Simulation summary

r2SCAN meta-GGA gives YCuAs2 (space group P4/nmm) a cell parameter a of 3.887 Å, a unit-cell edge length c of 9.921 Å, a theoretical density of 6.698 g/cm^3, an avg. NN distance r_NN of 2.670 Å and a shortest interatomic contact of 2.491 Å. Experimentally, YCuAs2 (P4/nmm) has a = 3.888, c = 9.881 Å (293 K, diffraction).
DFT (PBEsol) predicts that N substituting for O (site 2 of 3) in SnSe2O6 (space group P21/c) (8.33% N) has a cell parameter a of 4.780 Å, a lattice parameter b of 8.661 Å, a unit-cell edge length c of 6.986 Å, a ⟨d_NN⟩ at the dopant site of 1.795 Å and a ΔV/V (per-atom volumes) of -0.195 %.
DFT (PBEsol) predicts that Mo on the Cr site (Mo_Cr) in CrCo2Al (space group Fm-3m) (1-in-8 replacement) has a cell parameter a of 5.664 Å, a mean distance between the dopant and its 8 nearest neighbours of 2.456 Å and a ΔV/V (per-atom volumes) of 1.441 %.
DFT (PBE) predicts that Te on the As site (Te_As) (site 3 of 3) in Al6PAs3Sb2 (space group P1) (1-in-9 replacement) has a cell parameter a of 4.165 Å, a lattice parameter b of 8.338 Å, a unit-cell edge length c of 9.255 Å, a mean distance between the dopant and its 4 nearest neighbours of 2.758 Å and a ΔV/V (per-atom volumes) of 1.345 %.
r2SCAN meta-GGA predicts that WSnS4 (space group Imma) has a cell parameter a of 6.772 Å, a lattice parameter b of 7.609 Å, a unit-cell edge length c of 10.66 Å, a theoretical density of 5.208 g/cm^3, an avg. NN distance r_NN of 2.436 Å and a mean nearest-neighbour (NN) distance of tin for a coordination number of 6 of 2.633 Å.
r2SCAN meta-GGA predicts that N substituting for C in Si2CGe (space group Pmm2) (1 in 8) has a cell parameter a of 3.230 Å, a lattice parameter b of 3.715 Å, a unit-cell edge length c of 5.132 Å, a mean distance between the dopant and its 4 nearest neighbours of 2.036 Å and a ΔV/V (per-atom volumes) of -0.820 %.
DFT (PBEsol) predicts that Sn on the Sb site (Sn_Sb) in InAlSb2 (space group P-4m2) (-2.25% equibiaxial strain parallel to (001), Sn doping level 6.25%) has a cell parameter a of 4.372 Å, a unit-cell edge length c of 6.526 Å, a mean distance between the dopant and its 4 nearest neighbours of 2.692 Å and a ΔV/V (per-atom volumes) of 0.493 %.
DFT (PBE) gives Ge substituting for Al (next to 1 Co) in CoAg3Al6 (space group P3m1) (1 in 18) a cell parameter a of 4.314 Å, a unit-cell edge length c of 10.52 Å, a ⟨d_NN⟩ at the dopant site of 2.360 Å and a ΔV/V (per-atom volumes) of 0.837 %.
r2SCAN meta-GGA gives half-Heusler TiCoSb a cell parameter a of 5.853 Å, a theoretical density of 7.572 g/cm^3, an avg. NN distance r_NN of 2.534 Å and a mean nearest-neighbour (NN) distance of titanium for a coordination number of 4 of 2.534 Å. Experiment gives it a = 5.872 Å (MgAgAs type (half-Heusler)).
DFT (PBE) predicts that ZnSnO3 (space group C2/m) has a cell parameter a of 11.42 Å, a lattice parameter b of 3.250 Å, a unit-cell edge length c of 8.436 Å, a theoretical density of 5.431 g/cm^3, an avg. NN distance r_NN of 2.003 Å and an interaxial angle β in the conventional cell of 114.9 deg.
DFT (PBEsol) gives Sb on the Ti site (Sb_Ti) in ilmenite-type MnTiO3 (1-in-8 replacement) a cell parameter a of 5.133 Å, a unit-cell edge length c of 14.09 Å, a mean distance between the dopant and its 6 nearest neighbours of 2.151 Å and a ΔV/V (per-atom volumes) of 2.252 %.
DFT (PBEsol) gives Cl on the Se site (Cl_Se) in SnSiS2Se2 (space group C2) (with 10% chlorine) a cell parameter a of 8.170 Å, a lattice parameter b of 9.371 Å, a unit-cell edge length c of 5.672 Å, a mean distance between the dopant and its 2 nearest neighbours of 2.579 Å and a ΔV/V (per-atom volumes) of 1.579 %.
DFT (PBEsol) gives As substituting for Sb in Al3InSb4 (space group P-43m) (1 in 16) a cell parameter a of 6.222 Å, a mean distance between the dopant and its 4 nearest neighbours of 2.546 Å and a ΔV/V (per-atom volumes) of -1.441 %.
DFT-LDA predicts that perovskite BaSnO3 has a cell parameter a of 4.089 Å. In the lab, it shows a = 4.117 Å (cubic).
DFT (PBEsol) gives TiRu2Cu (space group P4/mmm) a cell parameter a of 3.063 Å, a unit-cell edge length c of 5.683 Å, a theoretical density of 9.764 g/cm^3, an avg. NN distance r_NN of 2.578 Å and a shortest interatomic contact of 2.566 Å.
DFT (PBEsol) predicts that Cl on the O site (Cl_O) (next to 3 Sc) in InScCdO4 (space group R3m) (1-in-16 replacement) has a cell parameter a of 3.556 Å, a unit-cell edge length c of 27.28 Å, a mean distance between the dopant and its 3 nearest neighbours of 2.339 Å and a ΔV/V (per-atom volumes) of 4.427 %.